First-principles data

r²SCAN gives NaH2I (space group Pmmn) an average electron effective mass of 0.41 m_0. PET-OMat-S+D3(BJ) (machine-learned potential) gives CsCaSb (space group P4/nmm) (remark: without LO-TO splitting) a highest-frequency Γ mode without LO–TO splitting of 195 cm^-1. r²SCANh predicts that ordered CdS0.6Te0.4 (space group I-4m2) has a calculated minimum direct band gap of 1.427 eV. r²SCAN predicts that Ge7C (space group Amm2) (-1.6% biaxial strain in the (001) plane) has a first-shell C bond distance (max.) of 2.220 Å and a lattice strain Δd/d_0 of the (001) planes of 1.204 %. RPA@r²SCAN predicts that Ir2TaMg (space group I4/mmm) has a formation enthalpy of -0.62 eV atom⁻¹. HSE12s predicts that L12 SnPd3 (space group Pm-3m) has a calculated bandgap energy of 0.00 eV. HSE06 predicts that Sn2Ru3Si (space group Cmmm) has a Debye temperature (elastic) of 333.9 K. Measurements on GaCaN (P4/nmm) find a volume of 16.05 Å³/atom (diffraction). GGA-PBEsol predicts that GaCaN (space group P4/nmm) has a volume of 15.6 Å^3/atom. MACE-MPA-0 (machine-learned potential) predicts that Sn2Pd (space group Fm-3m) (remark: without LO-TO splitting) has a highest-frequency Γ mode without LO–TO splitting of 118 cm^-1. GGA-PBEsol predicts that GeSiO4 (space group I41md) (+1% uniaxial strain along [110]) (remark: without LO-TO splitting) has a highest-frequency Γ mode without LO–TO splitting of 873 cm^-1. HSE06+D3(BJ) gives K2ThBr6 (space group P-31m) (-1% uniaxial strain along [11-20]) a lowest zone-center optical phonon frequency (negative if imaginary) of -29.15 cm^-1. GGA-PBEsol predicts that ZnHgBeTe3 (space group Imm2) has a volume of 27.8 Å^3/atom. Experiment gives unstrained BaSiN2 (Cmce) a band gap of 4.1 eV (powder, diffuse reflectance). GW (G0W0 from r²SCAN) predicts that BaSiN2 (space group I-42d) (+2.4% biaxial strain in the (110) plane) has a calculated bandgap energy of 3.23 eV. GGA-PBEsol gives PtRh (space group R-3m) a volume of 14.3 Å^3/atom. r²SCAN gives PbCuAg2Te4 (space group I-42m) a formation enthalpy of -0.11 eV atom⁻¹. HSE06 gives RbMgSbI6 (space group P312) (at 6 GPa) (remark: without LO-TO splitting) a highest-frequency Γ mode without LO–TO splitting of 265 cm^-1. GGA-PBEsol predicts that Ti3Ca2O8 (space group C2/m) (at 15 GPa) has a lowest zone-center optical phonon frequency (negative if imaginary) of 119.9 cm^-1, an orientationally averaged electronic relative permittivity ε_r,∞ of 4.968 and a zero-frequency electronic refractive index (directional average) of 2.229. rev-vdW-DF2 predicts that Cu2GaBTe4 (space group I-4) (-0.5% uniaxial strain along [100]) has a strain energy per atom of 0.082 meV atom⁻¹ and a longitudinal stress in uniaxial tension (+) or compression (−) of -0.243 GPa. PBEsol+DMFT gives In2Ni (space group I4/mcm) a largest screened d-shell local moment in the paramagnetic phase of 0.032 μB, a maximum equal-time d-shell moment of 0.957 μB and an effective mass enhancement of 1.149. BEEF-vdW gives Ru5NbSi4 (space group P4/mmm) a formation enthalpy of -0.58 eV atom⁻¹. HISS predicts that Al3PdTi2 (space group R-3m) has a D(E) averaged from about 0.2 eV below to about 0.2 eV above E_F of 0.286 states/eV per atom, a DOS spin polarization near E_F of -30.16 % and a maximum spin magnetic moment on a single atom of 1.211 μB. GGA-PBEsol predicts that AuRb4I2Cl (space group P2/m) (remark: doubtful) has an average electron effective mass of 0.74 m_0. GGA-PBEsol predicts that RaS2 (space group C2/c) has a calculated bandgap energy of 1.57 eV. rVV10 gives ZrTeS4 (space group C2/m) a bulk modulus of 36 GPa. WC predicts that YScIn2N4 (space group P4/mmm) (+2.4% biaxial strain in the (001) plane) has a calculated bandgap energy of 0.00 eV. r²SCAN predicts that PtSn2NbS8 (space group P2/m) has a calculated bandgap energy of 0.00 eV. HISS gives MgSbSe2I (space group C2/m) (-0.8% uniaxial strain along [100]) a calculated minimum direct band gap of 2.177 eV. HSE06 gives ordered Mg0.25Cd0.25Hg0.5Se (space group P3m1) a calculated bandgap energy of 0.75 eV. Measurements on Zn2SiO4 (willemite, R-3) at ambient pressure find a band gap of 5.4 eV. HSE06 gives Zn2SiO4 (space group I-42d) (at 3 GPa) a calculated minimum direct band gap of 4.907 eV. r²SCAN+D4 gives CdZn2O3 (space group P31m) a calculated bandgap energy of 0.64 eV. HISS gives ordered Zr2Sn0.5Ge0.5 (space group Imma) a volume of 21.4 Å^3/atom. r²SCAN+D3(BJ)-ATM gives calcium tellurate (space group P2/c) (remark: without LO-TO splitting) a highest-frequency Γ mode without LO–TO splitting of 812 cm^-1.